Simulation summary

When rocksalt YSe is calculated with PBEsol, the bulk modulus K is 87 GPa. In experiments on it, the bulk modulus is 82 GPa. When magnesite (MgCO$_3$) ((10-10) plane strained biaxially by +1.6%, remaining dimensions unchanged) is calculated with PBEsol, the energy difference ΔE with respect to the unstrained lattice is 3.175 meV atom⁻¹ and the average in-plane normal stress (+ tensile, − compressive) is 3.862 GPa. We ran PBEsol on tetragonal S1 Zr1 (space group P4/nmm) and found that its basal-plane ρλ is 6.536 10⁻¹⁶ Ω m² and its ρλ product along [001] is 20.30 10⁻¹⁶ Ω m². When tetragonal Nb2 Ta1 (space group I4/mmm) is calculated with r2SCAN (remark: without LO-TO splitting), the highest phonon wavenumber at q = 0 (without LO–TO splitting) is 193 1/cm. When tetragonal As1 Ga3 P2 (space group I-4m2) is calculated with PET-OMat-S (machine-learned potential), the heat of formation is -0.38 eV/atom. We ran PBE on cubic Au1 Sn3 (space group Pm-3m) (remark: doubtful) and found that its density of electronic states g(E) within roughly 0.2 eV on either side of the Fermi level is 0.328 states/eV per atom and its Fermi velocity averaged over the Fermi surface is 10.26 10⁵ m/s. We ran PET-OMAD-S (machine-learned potential) on rhombohedral As1 In4 P3 (space group R3m) and found that its elastic stiffness constant C$_{44}$ is 25.74 GPa, its Poisson's ratio (Voigt–Reuss–Hill average) is 0.293, its theoretical Vickers hardness (H$_v$, empirical model) is 4.507 GPa, its longitudinal wave speed c$_L$ in a polycrystal is 4.523 km/s, its polycrystalline transverse sound velocity is 2.446 km/s and its Θ$_D$ (elastic) is 274.0 K. When C15 ZrMo2 (space group Fd-3m) (-1.2% biaxial strain in the (001) plane) is calculated with PBE, the mean atomic volume is 18.2 Å³/atom. When unstrained ZrMo2 (Fd-3m) is measured, the volume is 18.20 Å³/atom (diffraction). When hexagonal C2 Ta1 (space group P6/mmm) is calculated with PET-OMAD-S (machine-learned potential), the mean atomic volume is 8.8 Å³/atom. We ran HSE06 on cubic Hf1 Ni1 Si1 (space group F-43m) and found that its calculated bandgap is 0.91 eV. We ran PBE on cubic In1 Sb1 (space group Pm-3m) (keeping the RhIn lattice) (remark: without LO-TO splitting) and found that its highest phonon wavenumber at q = 0 (without LO–TO splitting) is 223 1/cm. Measurements on unstrained In1 Sb1 (zinc blende, F-43m) find a highest zone-centre phonon of 180 cm⁻¹ (Raman spectroscopy). We ran PET-OMat-S (machine-learned potential) on L12 YIn$_3$ (+0.5% (001) biaxial strain) (remark: without LO-TO splitting) and found that its highest phonon wavenumber at q = 0 (without LO–TO splitting) is 153 1/cm. When zincblende ZnS is calculated with PBEsol (remark: without LO-TO splitting), the highest phonon wavenumber at q = 0 (without LO–TO splitting) is 280 1/cm. Measurements on ZnS (F-43m) find a highest zone-centre phonon of 277 cm⁻¹ (Raman scattering at room temperature). When GaInSb2 (space group C222) is calculated with PBEsol, the density of electronic states g(E) within roughly 0.2 eV on either side of the Fermi level is 0.384 states/eV per atom, the Fermi velocity averaged over the Fermi surface is 10.84 10⁵ m/s, the polycrystalline shear modulus in the Voigt-Reuss-Hill approximation is 16.56 GPa, the Young's modulus E in the Hill approximation is 45.34 GPa, the intraband plasma frequency ω$_p$ (isotropic average) is 7.638 eV and the product of resistivity and electron mean free path, averaged over directions is 10.68 10⁻¹⁶ Ω m². We ran PW91 on trigonal Mo1 Si1 Ti1 (space group P3m1) and found that its density of electronic states g(E) within roughly 0.2 eV on either side of the Fermi level is 0.625 states/eV per atom and its Fermi velocity averaged over the Fermi surface is 3.164 10⁵ m/s. When hexagonal InN (at p = 6 GPa) is calculated with PET-OMAD-S (machine-learned potential) (remark: without LO-TO splitting), the highest phonon wavenumber at q = 0 (without LO–TO splitting) is 591 1/cm. In the lab, InN (F-43m) shows a highest zone-centre phonon of 457 cm⁻¹ (film, Raman scattering). We ran PBE+D3 on tetragonal Hg1 Na2 O2 (space group I4/mmm) and found that its calculated lowest direct bandgap is 1.821 eV. We ran r²SCAN+D3(BJ) on hexagonal CdTe and found that its hole effective mass m$_h$* harmonically averaged over directions is 0.250 m0. Measurements on CdTe (F-43m) find a hole mass of 0.72 mₑ (of the heavy hole). When orthorhombic La1 Ru2 Si2 (space group Fmmm) is calculated with LDA, the density of electronic states g(E) within roughly 0.4 eV on either side of the Fermi level is 0.473 states/eV per atom. We ran PBEsol on C15 CaPt$_2$ and found that its electron-phonon coupling strength λ is 0.519 and its electron mean free path (EMFP) at 300 K is 4.718 nm. We ran PET-OMAD-S (machine-learned potential) on cubic Al1 Ga3 P4 (space group P-43m) and found that its bulk modulus K is 79 GPa. We ran PET-OMAD-S (machine-learned potential) on trigonal Be1 Cd1 Te3 Zn1 (space group P3m1) (remark: doubtful) and found that its Tr(κ$_L$)/3 at 300 K is 5.195 W/(m K), its κ$_{lat}$ ⊥ c at 300 K is 6.185 W/(m K), its κ$_{ph}$ ∥ c at 300 K is 3.213 W/(m K) and its κ$_l$,avg (300 K, no isotope scattering) is 5.356 W/(m K). We ran HSE06 on rhombohedral Cd1 I2 (space group R-3m) and found that its calculated bandgap is 2.99 eV. Experimentally, Cd1 I2 (phase not stated) has a band gap of 3.5 eV. When zincblende InP (+1% (111) biaxial strain) is calculated with r2SCAN, the hole effective mass m$_h$* harmonically averaged over directions is 0.160 m0, the energy difference ΔE with respect to the unstrained lattice is 1.926 meV atom⁻¹ and the average in-plane normal stress (+ tensile, − compressive) is 1.426 GPa. As measured, unstrained InP (F-43m) has a hole mass of 0.6 m_e (300 K). When rhombohedral In1 Na1 Se2 (space group R-3m) (keeping the NaInS$_2$ lattice) is calculated with PBEsol, the hole effective mass m$_h$* harmonically averaged over directions is 0.566 m0. When hexagonal Au2 Cu1 In1 (space group P-6m2) is calculated with r2SCAN, the ρλ product along [001] is 12.36 10⁻¹⁶ Ω m². When tetragonal Nb1 Ru3 Ta2 (space group P4/mmm) is calculated with PET-OMAD-S (machine-learned potential), the lowest ω$_{opt}$(Γ) (< 0 if imaginary) is 66.44 1/cm. When hexagonal As1 Mo2 Sb1 (space group P-6m2) is calculated with PBEsol+SOC, the mean atomic volume is 17.4 Å³/atom. We ran r2SCAN on WCu2Pt (space group P4/mmm) (on the lattice of WMo2Pt) and found that its basal-plane ρλ is 6.016 10⁻¹⁶ Ω m² and its ρλ product along [001] is 13.81 10⁻¹⁶ Ω m². We ran GW (G0W0@PBE) on rocksalt CaTe (space group Fm-3m) (-1% (111) biaxial strain) and found that its calculated bandgap is 2.66 eV. Experimentally, unstrained CaTe (Fm-3m) has an optical gap of 4.1 eV. When rock-salt HfN (space group Fm-3m) is calculated with LDA, the density of electronic states g(E) within roughly 0.4 eV on either side of the Fermi level is 0.296 states/eV per atom. When sinoite (Si$_2$N$_2$O) is calculated with PBEsol, the polycrystalline shear modulus in the Voigt-Reuss-Hill approximation is 92.76 GPa, the Young's modulus E in the Hill approximation is 223.3 GPa, the Poisson's ratio (Voigt–Reuss–Hill average) is 0.204, the longitudinal wave speed c$_L$ in a polycrystal is 9.482 km/s and the polycrystalline transverse sound velocity is 5.784 km/s. Measurements on Si2N2O (Cmc21) find a shear modulus of 90.6 GPa (polycrystal, 100% dense, ultrasonic pulse-echo overlap and resonance), a Young's modulus of 220 GPa (ceramic, hot-pressed) and a Poisson's ratio of 0.2 (ceramic, extrapolated to zero porosity, MgO additive, ultrasonic phase comparison).